When cubic Laves phase HoPt2 is calculated with r2SCAN+rVV10, the lattice constant a is 7.582 angstrom. In the lab, it shows a = 7.586 Å (diffraction). We ran MS2 on Ba2NiWO6 (Fm-3m) and found that its lattice constant a is 8.048 angstrom. In experiments on it, a = 8.075 Å (polycrystal, powder X-ray diffraction). When ZrB12 (Fm-3m) is calculated with r2SCAN meta-GGA, the lattice constant a is 7.392 angstrom. When ZrB12 (Fm-3m) is measured, a = 7.408 Å (cubic). We ran MS2 on In6S7 (P21/m) and found that its lattice constant a is 9.132 angstrom, its b is 3.896 angstrom, its lattice parameter c is 17.287 angstrom and its β angle is 101.91 deg. In the lab, it shows a = 9.09, b = 3.887 Å (crystal structure determination, on the paper's own axes). When Tl4PbTe3 (I4/mcm) is calculated with RPBE, the lattice constant a is 9.169 angstrom and the lattice parameter c is 13.898 angstrom. Measurements on it find a = 8.84, c = 13.06 Å (tetragonal). When Ni3Si (Pm-3m) is calculated with BLYP, the lattice constant a is 3.563 angstrom. In experiments on Ni3Si (Pm-3m), a = 3.5 Å (L1_2). When alpha-As2Te3 is calculated with r2SCAN+D4, the lattice constant a is 14.699 angstrom, the b is 4.021 angstrom, the lattice parameter c is 10.038 angstrom and the β angle is 94.68 deg. Experimentally, it has a = 14.4 Å (300 K, on the paper's own axes). When beta′-Ni2TiAl is calculated with DFT (PBE), the lattice constant a is 5.898 angstrom. Experimentally, it has a = 5.872 Å (Cu2MnAl type).